{"formula": "GaNbS4", "sg": "P2/m", "xc": "PBE+D3(BJ)", "lattice parameter a [Å]": 5.515, "lattice parameter b [Å]": 3.422, "unit-cell parameter c [Å]": 6.180, "density [g/cc]": 4.146, "average nearest-neighbor distance [Å]": 2.413, "interaxial angle β in the conventional cell [deg]": 92.60}
{"formula": "TiW", "sg": "Cmmm", "xc": "GGA-PBEsol", "lattice parameter a [Å]": 3.138, "lattice parameter b [Å]": 4.508, "unit-cell parameter c [Å]": 4.423, "density [g/cc]": 12.30, "average nearest-neighbor distance [Å]": 2.712}
{"formula": "CaCr2SnO6", "sg": "C2", "xc": "PBE+U", "lattice parameter a [Å]": 10.43, "lattice parameter b [Å]": 8.964, "unit-cell parameter c [Å]": 5.253, "interaxial angle β in the conventional cell [deg]": 91.10}
{"formula": "hexagonal GeSb4Te7", "sg": "P-3m1", "case": "+1% uniaxial strain along [0001]", "xc": "rev-vdW-DF2", "lattice parameter a [Å]": 4.300, "unit-cell parameter c [Å]": 23.86, "density [g/cc]": 6.316, "average nearest-neighbor distance [Å]": 3.032, "shortest Sb–X distance (X in the first shell) [Å]": 3.023, "maximum distance from Sb to its first-shell neighbors [Å]": 3.198, "measured": "unstrained GeSb4Te7 (hexagonal layered 12-layer stack, P-3m1): a = 4.24, c = 23.8 Å (powder X-ray diffraction); unstrained GeSb4Te7 (trigonal, P-3m1): density 6.503 g/cm³ (calculated from lattice parameters)"}
{"formula": "Te2SeO9", "sg": "P-3m1", "case": "at 12 GPa", "xc": "GGA-PBE", "lattice parameter a [Å]": 5.212, "unit-cell parameter c [Å]": 6.382, "density [g/cc]": 5.289, "average nearest-neighbor distance [Å]": 1.813, "shortest Se–X distance (X in the first shell) [Å]": 1.773, "maximum distance from Se to its first-shell neighbors [Å]": 1.773}
{"formula": "ordered InSe0.5S0.5", "sg": "Pmn21", "xc": "r²SCAN", "lattice parameter a [Å]": 4.050, "lattice parameter b [Å]": 4.810, "unit-cell parameter c [Å]": 10.84, "density [g/cc]": 5.356, "average nearest-neighbor distance [Å]": 2.568, "shortest Se–X distance (X in the first shell) [Å]": 2.642}
{"formula": "Sc2NbVAl4Sb4", "sg": "C222", "case": "under biaxial strain of -0.8% in the (010) plane", "xc": "GGA-PBEsol", "lattice parameter a [Å]": 9.041, "lattice parameter b [Å]": 9.413, "unit-cell parameter c [Å]": 5.278, "density [g/cc]": 6.127, "average nearest-neighbor distance [Å]": 2.778, "shortest Al–X distance (X in the first shell) [Å]": 2.775}
{"formula": "Zn3SSe2", "sg": "P3m1", "case": "[1-100] axis strained uniaxially by +0.5%", "xc": "GGA-PBEsol", "lattice parameter a [Å]": 3.934, "unit-cell parameter c [Å]": 9.600, "density [g/cc]": 5.002, "average nearest-neighbor distance [Å]": 2.379, "shortest Zn–X distance (X in the first shell) [Å]": 2.321, "maximum distance from Zn to its first-shell neighbors [Å]": 2.444}
{"formula": "La2Cr2GeO9", "sg": "C2/m", "xc": "PBE+U", "lattice parameter a [Å]": 17.18, "lattice parameter b [Å]": 5.853, "unit-cell parameter c [Å]": 7.608, "interaxial angle β in the conventional cell [deg]": 111.3}
{"formula": "ordered Sn0.5Ge0.5", "sg": "Pmma", "case": "[100] axis strained uniaxially by +1.6%", "xc": "GGA-PBEsol", "lattice parameter a [Å]": 4.370, "lattice parameter b [Å]": 4.319, "unit-cell parameter c [Å]": 6.108, "density [g/cc]": 5.512, "average nearest-neighbor distance [Å]": 2.599, "shortest Sn–X distance (X in the first shell) [Å]": 2.648}
{"formula": "Ta3WC4", "sg": "C2/m", "case": "under biaxial strain of +3% in the (001) plane", "xc": "GGA-PBE", "lattice parameter a [Å]": 10.74, "lattice parameter b [Å]": 3.238, "unit-cell parameter c [Å]": 5.363, "density [g/cc]": 14.00, "average nearest-neighbor distance [Å]": 2.212, "shortest C–X distance (X in the first shell) [Å]": 2.210}
{"formula": "MgZnSn2O6", "sg": "R3", "case": "+1.2% biaxial strain in the (0001) plane", "xc": "GGA-PBEsol", "lattice parameter a [Å]": 5.357, "unit-cell parameter c [Å]": 13.96, "density [g/cc]": 6.075, "average nearest-neighbor distance [Å]": 2.050, "shortest Mg–X distance (X in the first shell) [Å]": 2.070, "maximum distance from Mg to its first-shell neighbors [Å]": 2.200}
{"formula": "cubic HgTe", "sg": "F-43m", "xc": "GGA-PBEsol", "lattice parameter a [Å]": 6.510, "density [g/cc]": 7.900, "average nearest-neighbor distance [Å]": 2.819, "measured": "a = 6.429 Å (sphalerite, 298 K), density 8.21 g/cm³ (zincblende)"}
{"formula": "trirutile Cr2TeO6", "xc": "PBE+U", "lattice parameter a [Å]": 4.630, "unit-cell parameter c [Å]": 9.185, "measured": "a = 4.546, c = 9.014 Å (trirutile)"}
{"formula": "rock-salt GeS", "sg": "Fm-3m", "xc": "r²SCAN", "lattice parameter a [Å]": 5.388, "density [g/cc]": 4.445, "average nearest-neighbor distance [Å]": 2.694, "measured": "GeS (amorphous): density 3.31 g/cm³ (freshly precipitated powder)"}
{"formula": "CoPt2NiSi4", "sg": "Pm", "case": "under biaxial strain of -3% in the (010) plane", "xc": "r²SCAN", "lattice parameter a [Å]": 5.119, "lattice parameter b [Å]": 3.585, "unit-cell parameter c [Å]": 5.687, "density [g/cc]": 9.868, "average nearest-neighbor distance [Å]": 2.306, "shortest Pt–X distance (X in the first shell) [Å]": 2.410}
{"formula": "Sr3Zr2NbO9", "sg": "P-3m1", "case": "[11-20] axis strained uniaxially by +0.75%", "xc": "GGA-PBE", "lattice parameter a [Å]": 5.851, "unit-cell parameter c [Å]": 7.141, "density [g/cc]": 5.325, "average nearest-neighbor distance [Å]": 2.219, "maximum distance from Sr to its first-shell neighbors [Å]": 2.947, "average lateral strain [%]": -0.229}
{"formula": "RhCu", "sg": "P-6m2", "case": "+2% biaxial strain in the (0001) plane", "xc": "GGA-PBEsol", "lattice parameter a [Å]": 2.676, "unit-cell parameter c [Å]": 4.196, "density [g/cc]": 10.62, "average nearest-neighbor distance [Å]": 2.606, "shortest Rh–X distance (X in the first shell) [Å]": 2.606, "maximum distance from Rh to its first-shell neighbors [Å]": 2.676}
{"formula": "SrAl4", "sg": "I4/mmm", "case": "[001] axis strained uniaxially by -1.5%", "xc": "GGA-PBE", "lattice parameter a [Å]": 4.476, "unit-cell parameter c [Å]": 11.09, "density [g/cc]": 2.923, "average nearest-neighbor distance [Å]": 2.792, "shortest Al–X distance (X in the first shell) [Å]": 2.587, "maximum distance from Al to its first-shell neighbors [Å]": 2.682, "measured": "unstrained SrAl4 (BaAl4 type (D1_3), I4/mmm): a = 4.46 Å (X-ray diffraction); unstrained SrAl4 (I4/mmm): density 2.948 g/cm³ (X-ray density)"}
{"formula": "CuPt-ordered In0.5Ga0.5Sb", "case": "under biaxial strain of -1.5% in the (0001) plane", "xc": "GGA-PBEsol", "lattice parameter a [Å]": 4.400, "unit-cell parameter c [Å]": 22.13, "density [g/cc]": 5.748, "average nearest-neighbor distance [Å]": 2.680, "shortest In–X distance (X in the first shell) [Å]": 2.758, "maximum distance from In to its first-shell neighbors [Å]": 2.814}
{"formula": "LuSnPBr", "sg": "R3m", "case": "+1.5% uniaxial strain along [0001]", "xc": "rVV10", "lattice parameter a [Å]": 3.867, "unit-cell parameter c [Å]": 26.27, "density [g/cc]": 5.923, "average nearest-neighbor distance [Å]": 2.811, "shortest Br–X distance (X in the first shell) [Å]": 2.923, "maximum distance from Br to its first-shell neighbors [Å]": 2.923}
{"formula": "Pb3SSe2", "sg": "C2/m", "xc": "r²SCAN", "lattice parameter a [Å]": 7.484, "lattice parameter b [Å]": 12.96, "unit-cell parameter c [Å]": 4.318, "density [g/cc]": 7.876, "average nearest-neighbor distance [Å]": 3.028, "interaxial angle β in the conventional cell [deg]": 125.2}
{"formula": "Pb2HfTiO6", "sg": "P4mm", "case": "under biaxial strain of -1.5% in the (001) plane", "xc": "DFT-LDA", "lattice parameter a [Å]": 5.503, "unit-cell parameter c [Å]": 4.225, "density [g/cc]": 9.562, "average nearest-neighbor distance [Å]": 2.019, "shortest O–X distance (X in the first shell) [Å]": 1.765, "maximum distance from O to its first-shell neighbors [Å]": 2.254}
{"formula": "Co3Ni3Cd2C2", "sg": "P4mm", "case": "under biaxial strain of +0.5% in the (110) plane", "xc": "GGA-PBE", "lattice parameter a [Å]": 3.848, "unit-cell parameter c [Å]": 7.732, "density [g/cc]": 8.727, "average nearest-neighbor distance [Å]": 2.074, "shortest Ni–X distance (X in the first shell) [Å]": 1.924, "maximum distance from Ni to its first-shell neighbors [Å]": 1.957}